1. γ-MnS (P63mc), at 2 GPa: DFT (PBEsol) (remark: not the ground state) density of states within about 0.2 eV of the Fermi level 0.608 states/eV per atom, mean Fermi velocity 2.135 10⁵ m/s, spin polarisation near the Fermi level -42.80 %, largest spin moment on one atom 4.189 μB, magnetocrystalline anisotropy (positive for an easy axis) -0.011 meV/atom, magnetocrystalline anisotropy per volume (positive for an easy axis) -0.083 MJ/m³ [measured: MnS (wurtzite, P63mc) at ambient pressure: ordered moment 5 μB (for Mn)]
2. rhombohedral OsNa2Cl6 (R-3): r2SCAN+rVV10 magnetic moment 0.22 μB/atom
3. brownmillerite barium indate: r2SCAN meta-GGA lattice constant a 16.71 Å, lattice constant b 6.144 Å, lattice constant c 5.989 Å, density 6.311 g/cm³, mean distance to the nearest neighbour 2.218 Å, shortest distance from Ba to its first shell of neighbours 2.645 Å [measured: a = 16.754, b = 6.105, c = 5.973 Å (diffraction, on the paper's own axes)]
4. triclinic C6H14P4O4Te2 (P-1), +2.4% (001) biaxial strain, out-of-plane dimension fixed: HSE06+D3(BJ) theoretical smallest direct gap 1.322 eV, hole mass (harmonic mean over directions) 2.480 m_e
5. orthorhombic SnGa3La4 (Pmm2): optPBE-vdW density of states within about 0.2 eV of the Fermi level 1.041 states/eV per atom
6. Mg2SnSiAs4 (I-4): DD-RSH-CAM theoretical band gap 1.77 eV
7. rhombohedral Al2B3N3Sb2 (R3m): LAK (remark: doubtful: it includes the strain energy of another functional's geometry) formation energy 0.09 eV/atom
8. tetragonal Nb7Si (I4/mmm): DFT (PBEsol) formation energy -0.11 eV/atom
9. orthorhombic BaSBr (Immm): PET-OMAD-S (machine-learned potential) (remark: without LO-TO splitting) highest zone-center phonon 484 cm-1
10. triclinic SnRh4Y2Mg2Si3 (P-1), ordered P-1 structure with 42% unlike-atom pairs: HSE06 hybrid DFT (remark: doubtful: it includes the strain energy of another functional's geometry) energy relative to the Cm order -6.022 meV/atom
11. UCd2O5 (C2/c), +2% biaxial strain in the (001) plane: DFT (PBEsol) energy relative to the unstrained cell 3.479 meV/atom, mean in-plane stress, positive in tension 2.006 GPa
12. tetragonal La2P (I4/mmm): LAK theoretical band gap 0.00 eV